First-principles data

MoNbS$_{4}$ (No. 160), periodic 1/1 multilayer / DFT (LDA) / calculated band gap: 0.0 eV
AuCuSc$_{4}$Hf$_{2}$ (No. 47), periodic 2/2 multilayer / BEEF-vdW / mean atomic volume: 21 A^3/atom
LaCuAuGaGe (Imm2), 3 + 3 superlattice / DFT-r2SCAN / formation energy per atom: -0.6 eV atom⁻¹
InNi$_{2}$Y (No. 51) / DFT-PBEsol / bulk modulus: 103 GPa
tetragonal ZrO$_{2}$ / DFT-PBEsol / mean atomic volume: 11 A^3/atom [experiment: volume 11.16 Å³/atom (diffraction)]
ordered Ca$_{3}$Si$_{0.5}$Ge$_{0.5}$O (No. 123), periodic 1/1 multilayer / DFT-HSE06 / mean atomic volume: 21 A^3/atom
NiCo$_{2}$Fe$_{2}$Ir (No. 3), periodic 1/1 multilayer / DFT-PBEsol / mean separation ⟨d⟩ between cobalt and its 12 closest neighbors: 2.513 Å / mean separation ⟨d⟩ between iron and its 12 closest neighbors: 2.513 Å
Mn$_{3}$Ti$_{3}$O (No. 157), periodic 1/1 multilayer / DFT-PBEsol / formation energy per atom: -0.5 eV atom⁻¹
MnV$_{2}$Zr (No. 123) / DFT (LDA) / DOS within ~0.4 eV of E$_{F}$: 1.103 states/eV per atom
Cs2Al2BiAsH2 (P3m1), 1 + 1 superlattice / DFT (LDA) / formation energy per atom: -0.4 eV atom⁻¹
Li2AuSb (F-43m) / PET-MAD-S 1.6 (machine-learned potential) / formation energy per atom: -0.6 eV atom⁻¹
NbWFe2Co8 (P-4m2), 1 + 1 superlattice / DFT-PBEsol / net magnetic moment μ: 1.0 μB per atom